At the PBEsol level, GaBPSb (#156) (+3% isotropic strain within the (0001) plane) (remark: doubtful) shows a half-trace of the in-plane stress tensor (compression negative) of 6.082 GPa.

According to PBEsol, ordered Mg₀.₅Cd₀.₅Ag (#225) has a theoretical density of 8.203 g/cm^3, a mean NN distance of 2.851 Å, a lattice constant a of 6.584 Å and an average Cd-site bond length (8 nearest neighbors) of 2.851 Å. In experiments on it, a = 6.639 Å (diffraction).

According to PET-OMat-S (machine-learned potential), half-Heusler NiTiGe (#216) has an atomic volume of 15 A^3/atom.

At the PET-OMAD-S (machine-learned potential) level, LaNi2B2C (I4/mmm) shows a bulk modulus K of 162 GPa.

According to LAK, TiHfC (#160) has a D(E) averaged from about 0.2 eV below to about 0.2 eV above EF of 0.619 states/eV per atom and a ⟨vF⟩ of 3.305 10⁵ m/s.

At the PBEsol level, cubic BAs (#216) (P = 9 GPa) shows a bulk modulus K of 177 GPa. Experimentally, BAs (cubic, F-43m) at ambient pressure has a bulk modulus of 148 GPa.

According to rSCAN, ZnBeS₂ (#156) (+2% axial strain in the [0001] direction) has a me* of 0.51 m_0.

According to PBEsol, rock-salt AgBr (#225) has a VRH shear modulus G of 10.63 GPa, a VRH-averaged elastic modulus E of 29.88 GPa, an elastic stiffness c11 of 79.28 GPa, an elastic stiffness c12 of 39.54 GPa, an elastic stiffness c44 of 6.80 GPa and a largest normal-mode wavenumber at the simulation cell's Brillouin-zone center of 135.3 cm-1. In the lab, AgBr (Fm-3m) shows a shear modulus of 8.8 GPa, a Young's modulus of 24.7 GPa, a C11 of 56.2 GPa (rock salt, single crystal), a C12 of 34.14 GPa (195 K) and a C44 of 7.25 GPa (cubic, single crystal, 298 K).

At the r2SCAN level, B2 YMg (+0.8% axial strain in the [110] direction) (remark: without LO-TO splitting) shows a highest Γ-point phonon frequency of 230 cm-1.

At the PBE+D3(BJ) level, CsAu (Pm-3m) shows a me* of 0.24 m_0.

At the PBE+D3(BJ) level, wurtzite ZnO (#186) (+2.4% isotropic strain within the (0001) plane) shows a directionally averaged hole effective mass (harmonic mean) of 0.488 m_0, an E_strain of 7.790 meV/atom and a half-trace of the in-plane stress tensor (compression negative) of 4.333 GPa. When unstrained ZnO (wurtzite, P63mc) is measured, the hole mass is 0.59 m_e (single value).

At the PBE+D3(BJ) level, Ca₂N (#166) shows a theoretical electronic band gap of 0.0 eV.